Calculated properties

Task: estimate the r2SCAN+U result for ZnCo₂SbO₆ (P1).
Answer: volume 10.6 Å³/atom

Task: estimate the DFT (r2SCAN) result for NdMn₆Ge₆ (P6/mmm).
Answer: volume 14.9 Å³/atom

Q: What does r2SCAN+U give for CuSO4 (P-42c)?
A: The volume is 12.9 Å³/atom.
In experiments on CuSO4 (Pnma), the volume is 11.27 Å³/atom (100 K, diffraction).

Q: What does DFT (r2SCAN) give for Li2Cd2O3 (C2/m)?
A: The volume is 11.8 Å³/atom.